First-principles data

Formula; Symmetry; Method; Result; experiment
Fe2Pt(114) surface; I4_1/amd; r²SCAN; E_surf 2.08 J m⁻²; -
A7 P; R-3m; vdW-DF3-opt2; mean atomic volume 16.0 Å^3/atom; P (Cmce): volume = 19.03 Å³/atom (293 K, diffraction)
Sc5Mo2; I4/mmm; PBEsol; magnetic moment 0.00 μB per atom; -
ZnInPS(11-20) surface; R3m; r2SCAN+rVV10; "CBM depth below vacuum (semi-local functional) 4.13 eV; ionization energy (IE) calculated with a semilocal XC functional 5.39 eV"; -